First-principles data

When Ag2SiS3 (space group P21/c) is calculated with DFT (PBEsol) (remark: without LO-TO splitting), the ω_max(Γ) is 578 cm^-1.
When MnCuGa (space group P63/mmc) (+0.8% biaxial strain in the (11-20) plane) is calculated with DFT (PBEsol) (remark: without LO-TO splitting), the ω_max(Γ) is 270 cm^-1.
We ran SevenNet-0 (machine-learned potential) on monoclinic GaSn3C3N (space group Pm, monoclinic) (remark: without LO-TO splitting) and found that its ω_max(Γ) is 718 cm^-1.
We ran DFT (PBEsol) on tetragonal LuPt2Si2 (space group I4/mmm, tetragonal) (remark: without LO-TO splitting) and found that its ω_max(Γ) is 491 cm^-1.
When K2Ag2ThS4 (space group C2/m) (+1.6% uniaxial strain along [100]) is calculated with SevenNet-0 (machine-learned potential) (remark: without LO-TO splitting), the ω_max(Γ) is 268 cm^-1.
We ran DFT (r2SCAN) on rhombohedral Mg3Zn4S7 (space group R3m, rhombohedral) (remark: without LO-TO splitting) and found that its ω_max(Γ) is 425 cm^-1.
When orthorhombic WRuIr2 (space group Ama2, orthorhombic) is calculated with SevenNet-l3i5 (machine-learned potential) (remark: without LO-TO splitting), the ω_max(Γ) is 197 cm^-1.
When tetragonal Y2CoPtB (space group P4/mmm, tetragonal) is calculated with hybrid DFT (HSE06) (remark: without LO-TO splitting), the ω_max(Γ) is 709 cm^-1.
When ZrMoN (space group P31m) is calculated with DFT (PBEsol) (remark: without LO-TO splitting), the ω_max(Γ) is 605 cm^-1.
We ran MACE-MPA-0+D3(BJ) (machine-learned potential) on monoclinic indium monotelluride (space group C2/m, monoclinic) (remark: without LO-TO splitting) and found that its ω_max(Γ) is 192 cm^-1.
When orthorhombic Ti3MoIr2 (space group Cmmm, orthorhombic) (ε_biax = +1% in the (001) plane, all other strains zero) is calculated with DFT (PBEsol) (remark: without LO-TO splitting), the ω_max(Γ) is 284 cm^-1.
When monoclinic HfGe3O8 (space group Pm, monoclinic) is calculated with DFT (r2SCAN) (remark: without LO-TO splitting), the ω_max(Γ) is 903 cm^-1.
When rhombohedral In6NP4As (space group R3, rhombohedral) (biaxially strained by +1% in the (0001) plane) is calculated with SevenNet-l3i5+D3(BJ) (machine-learned potential) (remark: without LO-TO splitting), the ω_max(Γ) is 384 cm^-1.
We ran DFT (PBEsol) on rhombohedral Ti2Co3Al (space group R-3m, rhombohedral) (remark: without LO-TO splitting) and found that its ω_max(Γ) is 522 cm^-1.
When hexagonal CsZnAs (space group P6_3/mmc, hexagonal) is calculated with PET-OMat-S (machine-learned potential) (remark: without LO-TO splitting), the ω_max(Γ) is 209 cm^-1.
When tetragonal Mn2GeS4 (space group I-42m, tetragonal) (using the Mn2GeSe4 cell parameters) is calculated with SevenNet-l3i5 (machine-learned potential) (remark: doubtful: it relaxed to a cell whose proportions differ from the given one's by over 8%; without LO-TO splitting), the ω_max(Γ) is 337 cm^-1.
When trigonal Cs2LiInCl6 (space group P-3m1, trigonal) (+0.75% axial strain in the [1-100] direction) is calculated with DFT (PBEsol) (remark: without LO-TO splitting), the ω_max(Γ) is 341 cm^-1. Experimentally, unstrained Cs2LiInCl6 (R-3m) has a highest zone-centre phonon of 321 cm⁻¹ (powder, Raman).
We ran DFT (PBEsol) on cubic MnPb (space group P2_13, cubic) (remark: without LO-TO splitting) and found that its ω_max(Γ) is 172 cm^-1.
We ran HISS on tetragonal MgNiGa (space group I4mm, tetragonal) (remark: without LO-TO splitting) and found that its ω_max(Γ) is 313 cm^-1.
When trigonal Mo2RhS2Se4 (space group P3m1, trigonal) is calculated with r²SCAN+rVV10 (remark: without LO-TO splitting), the ω_max(Γ) is 353 cm^-1.
We ran PET-OMat-S (machine-learned potential) on cubic MnFe2Si (space group Fm-3m, cubic) (remark: without LO-TO splitting) and found that its ω_max(Γ) is 339 cm^-1.
When monoclinic BSF (space group P2_1/m, monoclinic) is calculated with rVV10 (remark: without LO-TO splitting), the ω_max(Γ) is 1190 cm^-1.
We ran DFT (PBEsol) on ZnAs (space group Pbca) (at 16 GPa) (remark: without LO-TO splitting) and found that its ω_max(Γ) is 313 cm^-1.
When tetragonal BaCuSn3 (space group I4mm, tetragonal) (ε_biax = +1% in the (100) plane, all other strains zero) is calculated with MACE-MPA-0 (machine-learned potential) (remark: without LO-TO splitting), the ω_max(Γ) is 154 cm^-1.
When Al4P2AsSb (space group P-4m2) is calculated with DFT (r2SCAN) (remark: without LO-TO splitting), the ω_max(Γ) is 440 cm^-1.
When SrRh2P2 (space group P3221) is calculated with DFT (PBEsol) (remark: without LO-TO splitting), the ω_max(Γ) is 460 cm^-1.
When rhombohedral Zr2Hf3Ir (space group R-3m, rhombohedral) is calculated with DFT (PBEsol) (remark: without LO-TO splitting), the ω_max(Γ) is 218 cm^-1.
We ran SevenNet-l3i5 (machine-learned potential) on orthorhombic TaFe3Ni2 (space group Fmm2, orthorhombic) (remark: doubtful: it relaxed to a cell whose proportions differ from the given one's by over 8%; without LO-TO splitting) and found that its ω_max(Γ) is 395 cm^-1.
When C15 YIr2 (space group Fd-3m, cubic) is calculated with hybrid DFT (HSE06) (remark: without LO-TO splitting), the ω_max(Γ) is 217 cm^-1.
We ran DFT (r2SCAN) on SnGe7 (space group I-42m) (remark: without LO-TO splitting) and found that its ω_max(Γ) is 284 cm^-1. Experimentally, Ge0.875Sn0.125 (alloy, diamond cubic, biaxially strained, Fd-3m) has a highest zone-centre phonon of 291.1 cm⁻¹ (film, 300 K, Raman spectroscopy).
When orthorhombic nitrosyl fluoride (space group P2_12_12_1, orthorhombic) (under 4.5 GPa) is calculated with rVV10 (remark: doubtful: the cells may differ in a second way, such as a distortion that only some of them made, so their differences needn't come from the stated change; without LO-TO splitting), the ω_max(Γ) is 2055 cm^-1.
When AuCuIn2Se4 (space group I-4) is calculated with DFT (r2SCAN) (remark: without LO-TO splitting), the ω_max(Γ) is 211 cm^-1.